* MgCdSeS (Pna21), temperature: 600, bands: hse06, carriers: electrons, doping: 19: strained cells' levels (r2SCAN, without spin-orbit coupling) electron deformation potential 3.4 eV
* orthorhombic V3Si2O8 (No. 64): r²SCAN highest magnetic moment on any atom 1.77 Bohr magnetons, volume magnetization μ0M 0.00 T, energetic preference for ferromagnetism over the lowest-lying alternative ordering -118 meV per magnetic atom
* Ni3Ga7 (Im-3m): GGA-PBEsol bulk modulus B0 119 GPa
* hexagonal InNi5La (No. 194), (0001) surface plane: r²SCAN work function φ 2.8 eV
* β-MnS: HSE computed Eg^dir 3.35 eV
* monoclinic Ta2Hf2C3 (No. 12): r²SCAN calculated density 13.48 g/cm3, cohesion energy 8.24 eV atom⁻¹, density of states at the Fermi level 0.28 per eV per atom
* hexagonal SnPtLu (No. 189): r²SCAN ΔEf -1.1 eV atom⁻¹
* rhombohedral AlSiS (No. 166): HSE06+D3 lattice contribution to the a-axis thermal conductivity at room temperature (HSE06 + BTE) 40.57 W/m-K, HSE06-BTE κl ∥ b at room temperature 40.57 W/m-K, BTE-predicted c-direction phonon thermal conductivity κph at room temperature in HSE06 4.57 W/m-K, proportion of heat-carrying phonon scattering due to 4-phonon interactions at room temperature (Peierls-Boltzmann equation, HSE06 hybrid functional) 7.3 %, κL along the highest-κL direction (BTE, HSE06, 300 K) 40.57 W/m-K, phonon mean free path at 50% cumulative lattice thermal conductivity at room temperature (BTE, HSE06) 79.0 nm
* orthorhombic FeSi2: r²SCAN net spin moment 0.0 μ_B/atom
* LiSr3Cd (Cmcm): r2SCAN+rVV10 ratio of the second-largest to the largest principal plasma energy 1, flat-surface absorptance averaged over the solar spectrum 35 %, light transmittance τv of a layer of thickness 10 nm under daylight illumination 63 %, LSPR quality factor −ε′/ε″ (λ = 633 nm) 1.38, reflectance (633 nm) 67 %, reflectance contrast between polarisations at 633 nm 4 points
* tetragonal Ga5PtY (No. 123): r²SCAN calculated density 8.15 g/cm3, ΔE vs. competing phases 25 meV atom⁻¹, cohesion energy 4.03 eV atom⁻¹, density of states at the Fermi level 0.34 per eV per atom
* FeCoB (Fmmm), (100) surface: r²SCAN work function φ 5.0 eV
* BaW2O6 (Cmcm): r2SCANh net spin moment 0.1 μ_B/atom
* CaCu5-type Ni5Th: r2SCAN, at 300 K with vibrations r2SCAN volume at room temperature including vibrational effects 13.86 Å³/atom [measured: volume = 13.96 Å³/atom (diffraction)]
* monoclinic MnBi2Se4 (No. 12): r2SCAN+rVV10 (remark: without scattering by spins) lattice thermal conductivity along the a axis at room temperature from the Boltzmann transport equation with r2SCAN 0.96 W/m-K, κL along b at room temperature (r2SCAN, phonon BTE) 1.56 W/m-K, lattice thermal conductivity κL in the c direction at room temperature from the phonon BTE with the r2SCAN functional 0.61 W/m-K, κL (avg., isotopically pure, 300 K, r2SCAN-BTE) 1.04 W/m-K, maximum directional lattice thermal conductivity at room temperature from the Boltzmann transport equation with r2SCAN 1.56 W/m-K
* tetragonal SnHg2SiP4 (No. 82): Boltzmann equation in r2SCAN off-diagonal share of the lattice thermal conductivity at room temperature from r2SCAN Boltzmann transport 2.91 %, ratio of maximum to minimum directional lattice thermal conductivity at room temperature from the Boltzmann transport equation with the r2SCAN functional 1.18, lattice thermal conductivity along the least conductive direction at room temperature (BTE, r2SCAN) 1.73 W/m-K, average frequency-normalised phonon broadening at room temperature at the r2SCAN level 1.4 %, isotropic average of the lattice thermal conductivity at room temperature at the r2SCAN level 1.94 W/m-K